1. Ag3Sb [Pmmn], +2% biaxial strain in the (010) plane: DFT-PBEsol volume per atom 19.0 Å³/atom [expt.: unstrained Ag3Sb (Pmmn): volume 19.03 Å³/atom (diffraction)]